DFT-LDA predicts that RbSc2Cl7 (space group Cmmm) (+3% equibiaxial strain in (001)) has a cell volume per atom of 25.8 A^3/atom.
HSE12 predicts that Ti3Mo2Si2C7 (space group R3m) (-1.5% equibiaxial strain in (0001)) has a cell volume per atom of 11.8 A^3/atom.
HSE12s gives CaZn2 (space group Fd-3m) a cell volume per atom of 21.1 A^3/atom.
r²SCAN predicts that Ti3VAl2C2 (space group P3m1) has a cell volume per atom of 13.3 A^3/atom.
GGA-PBEsol gives CuTiF6 (space group Fm-3m) a cell volume per atom of 14.3 A^3/atom.
MACE-MPA-0 (machine-learned potential) gives Sr2GaBiO6 (space group C2/m) a cell volume per atom of 13.7 A^3/atom.
r²SCAN predicts that PbGe3Si (space group Imm2) has a cell volume per atom of 25.4 A^3/atom.
BEEF-vdW gives BaIrRhB2 (space group F222) a cell volume per atom of 17.8 A^3/atom.
r2SCAN+rVV10 predicts that NiAg3In2 (space group P2/m) has a cell volume per atom of 17.2 A^3/atom.
r²SCAN predicts that CaGe4O9 (space group C2) has a cell volume per atom of 12.1 A^3/atom.
GGA-PBEsol gives TiP (space group Fm-3m) a cell volume per atom of 15.0 A^3/atom.
GGA-PBEsol predicts that ZnSnAs2 (space group R3m) has a cell volume per atom of 24.9 A^3/atom. Measurements on ZnSnAs2 (I-42d) find a volume of 25.04 Å³/atom (diffraction).
HSE gives Sc8Zr2ZnHg (space group I4/mmm) (+1% [110] uniaxial strain) a cell volume per atom of 23.5 A^3/atom.
EAM (force field) gives CoPt3Al4 (space group R3) (at 3 gigapascals) a cell volume per atom of 14.5 A^3/atom.
MACE-MPA-0 (machine-learned potential) gives AgO (space group P42/mmc) a cell volume per atom of 14.9 A^3/atom. In experiments on AgO (C2/c), the volume is 13.33 Å³/atom (diffraction).
mBEEF predicts that NaGaIn2I6 (space group R-3) has a cell volume per atom of 41.0 A^3/atom.